cubic Y₄PN₃ (No. 221) by PBE -> Voigt–Reuss–Hill shear modulus 94.87 GPa, polycrystalline Young's modulus (Hill) 227.1 GPa, elastic modulus C11 261.5 GPa, elastic modulus C12 56.61 GPa, elastic modulus C44 90.13 GPa
CsW2N6 (Fd-3m) by PBEsol -> DOS within ~0.4 eV of E_F 0.990 states/eV per atom
GeCrTe₃, 2D slab, +3.6% equibiaxial in-plane strain by TPSS -> magnetic moment 0.60 μ_B/atom
HfTiSi2 (Pmc21), +0.75% biaxial strain in the (001) plane by CHGNet 0.3.0 (machine-learned potential) -> ΔE vs. the undeformed cell 0.753 meV per atom, mean in-plane stress σ_∥ (positive = tensile) 0.905 GPa
cubic CsPbF3 (Pm-3m), +1.5% biaxial strain in the (001) plane by MACE-MPA-0 (machine-learned potential) -> lowest zone-center optical phonon frequency (negative if imaginary) -42.02 cm⁻¹
Sr2MgReS6 (I4/m) by MACE-MPA-0 (machine-learned potential) (remark: doubtful: it relaxed to a cell whose proportions differ from the given one's by over 8%) -> lowest zone-center optical phonon frequency (negative if imaginary) -163.6 cm⁻¹
GeO2 (Pccn) by PBE -> CBM effective mass 0.40 m_e
zinc-blende SiGe (F-43m) by PBE -> average volume per atom 21.9 Å3/atom
trigonal Cd₂ZnSeTe₂ (No. 156), +1.5% (0001) biaxial strain by GW (G0W0 from PBE) -> calculated direct band gap 1.039 eV
tetragonal Sn₂GeC (No. 115), at a pressure of 4 GPa by PBE -> average volume per atom 21.5 Å3/atom
trigonal PbZnS₂ (No. 156) by LDA -> m_h* (harmonic average over directions) 0.417 m_e
trigonal Ge₂SbAlTe₅ (No. 156) by rev-vdW-DF2 -> average volume per atom 28.4 Å3/atom
BiSbSe₃, 2D slab, +1.2% equibiaxial in-plane strain by PBEsol -> valence band maximum below the vacuum level 5.85 eV
orthorhombic GeSnO₃ (No. 38), at a pressure of 5 GPa by PET-OMat-S (machine-learned potential) (remark: without LO-TO splitting) -> top zone-centre optical mode 714 cm⁻¹
hexagonal LaRu₃Si₂ (No. 191), +2.4% (0001) biaxial strain by LDA -> DOS within ~0.2 eV of E_F 0.817 states/eV per atom
orthorhombic TiSnSe₄ (No. 74), -1.5% (001) biaxial strain by PET-MAD-S 1.6 (machine-learned potential) -> ΔE vs. the undeformed cell 2.476 meV per atom, mean in-plane stress σ_∥ (positive = tensile) -1.084 GPa
tetragonal Y₂ScInN₄ (No. 119), +1.5% (001) biaxial strain by PBE -> lowest zone-center optical phonon frequency (negative if imaginary) -113.7 cm⁻¹
orthorhombic LuAlO₃ (LuAP) (No. 74), strained +4.5% in shear between [100] and [010] by r²SCAN -> CBM effective mass 0.76 m_e
Be4I5Br3 (P1) by PBE+D3(BJ) -> CBM effective mass 0.91 m_e
monoclinic HgZn₃S₄ (No. 6), +2% (010) biaxial strain by Stillinger-Weber (force field) (remark: without LO-TO splitting) -> top zone-centre optical mode 454 cm⁻¹
hexagonal NbMo₂ReS₈ (No. 187) by PBEsol (remark: doubtful) -> largest single-site spin moment (m_max) 0.306 μ_B
trigonal NbZrC (No. 156) by PBEsol -> DOS within ~0.2 eV of E_F 1.009 states/eV per atom, average v_F 2.712 10⁵ m/s
orthorhombic Y₂PF₃ (No. 65), at a pressure of 6 GPa by r²SCAN -> m_h* (harmonic average over directions) 2.005 m_e
cubic barium titanate (No. 221), +0.75% (110) biaxial strain by rSCAN -> calculated direct band gap 2.210 eV; vs experiment: unstrained BaTiO3 (Pm-3m): band gap = 3.41 eV (thermal gap from high-temperature equilibrium conductivity (above 600 C), conductivity minimum vs PO2)
tetragonal TiAg (No. 129) by optB88-vdW -> calculated band gap 0.00 eV
BaPbZr2O6 (Pmm2) by LDA -> CBM effective mass 0.67 m_e
monoclinic InCu₇O₄ (No. 12), +2.4% (001) biaxial strain by optB88-vdW -> average volume per atom 14.7 Å3/atom
trigonal In₄Te₂SeS (No. 156) by PET-MAD-S 1.6+D3(BJ) (machine-learned potential) (remark: without LO-TO splitting) -> top zone-centre optical mode 245 cm⁻¹
wurtzite boron phosphide by r²SCAN -> calculated direct band gap 2.898 eV; vs experiment: BP (F-43m): smallest direct gap = 4.25 eV (film, photo- and electroreflectance)
orthorhombic CuIn₅S₄Se₄ (No. 35), uniaxial [010] strain of -4.5%, laterally clamped by r²SCAN -> ΔE vs. the undeformed cell 12.25 meV per atom, uniaxial stress σ (positive in tension) -3.328 GPa
cubic CdZn₃Se₄ (No. 215), using the CdZn₃S₄ cell parameters by PBEsol (remark: without LO-TO splitting) -> top zone-centre optical mode 278 cm⁻¹
cubic TaRu₃ (No. 221) by r2SCAN+rVV10 -> K_0 307 GPa